DFT results

With PBEsol, we obtain for rhombohedral ordered PbS0.5Te0.5 [R-3m] (+0.5% biaxial strain in the (11-20) plane) a cell volume per atom of 29 Å^3/atom.
Calculations on beta-HGaO2 (+1% biaxial strain in the (001) plane) with PBEsol yield a cell volume per atom of 8 Å^3/atom. Experimentally, unstrained HGaO2 (Pnma) has a volume of 8.19 Å³/atom (diffraction).
Calculations on gray selenium (Se) (+1% uniaxial strain along [0001]) with r²SCAN+rVV10 (remark: doubtful: it relaxed to a cell whose proportions differ from the given one's by over 8%) yield a cell volume per atom of 27 Å^3/atom. When unstrained Se (P3121) is measured, the volume is 27.26 Å³/atom (diffraction).
Calculations on zinc-blende ZnS [F-43m] (at 3 GPa) with Stillinger-Weber (force field) yield a cell volume per atom of 19 Å^3/atom. Measurements on ZnS (F-43m) at ambient pressure find a volume of 20.51 Å³/atom (diffraction).
Calculations on Sr2ZrTiO6 [P4/mmm] (at 5 GPa) with rigid-ion Morse (force field) yield a cell volume per atom of 13 Å^3/atom.
With SevenNet-0 (machine-learned potential), we obtain for hcp Ag [P63/mmc] (+0.75% biaxial strain in the (11-20) plane) a cell volume per atom of 18 Å^3/atom. When unstrained Ag (P63/mmc) is measured, the volume is 17.81 Å³/atom (diffraction).
Calculations on hexagonal ordered W0.5Mo0.5Se2 [P-6m2] (-2.25% uniaxial strain along [0001]) with CHGNet 0.3.0+D3(BJ) (machine-learned potential) yield a cell volume per atom of 20 Å^3/atom.
With EAM (force field), we obtain for cubic FePtPd2 [F-43m] a cell volume per atom of 14 Å^3/atom.
Calculations on tetragonal WO3 [P4/ncc] (at 8 GPa) with vdW-DF-C09 yield a cell volume per atom of 12 Å^3/atom. Experiment gives WO3 (P4/ncc) at ambient pressure a volume of 13.74 Å³/atom (diffraction).
Calculations on tetragonal YIn7N8 [P4/mmm] with LDA yield a cell volume per atom of 13 Å^3/atom.
With r²SCAN, we obtain for orthorhombic perovskite BaTiO3 a cell volume per atom of 13 Å^3/atom. In the lab, it shows a volume of 12.87 Å³/atom (diffraction).
Calculations on B2 ScAg with PET-OMat-S (machine-learned potential) yield a cell volume per atom of 20 Å^3/atom. Measurements on it find a volume of 19.86 Å³/atom (diffraction).
Calculations on tetragonal Nb2MoRu9 [P4/mmm] (at 2 GPa) with MACE-MPA-0 (machine-learned potential) yield a cell volume per atom of 15 Å^3/atom.
With LDA, we obtain for tetragonal Co2NiSi6 [I4/mmm] (-2% uniaxial strain along [100]) a cell volume per atom of 12 Å^3/atom.
Calculations on tetragonal HBr [I4mm] with r²SCAN+D3(BJ) (remark: doubtful) yield a cell volume per atom of 24 Å^3/atom. In the lab, HBr (Cmc21) shows a volume of 23.36 Å³/atom (diffraction).
Calculations on trigonal ordered Cd0.5Zn0.5S [P3m1] with PBE yield a cell volume per atom of 23 Å^3/atom.